## NbP (niobium phosphide) (Fm-3m, cubic)
r2SCAN meta-GGA results
remark: doubtful: it includes the strain energy of another functional's geometry
E_form: -0.6 eV atom⁻¹

## zinc-blende InBi
MACE-MPA-0 (machine-learned potential) results
average volume per atom: 39 Å³/atom
observed: InBi (P4/nmm): volume = 29.88 Å³/atom (diffraction)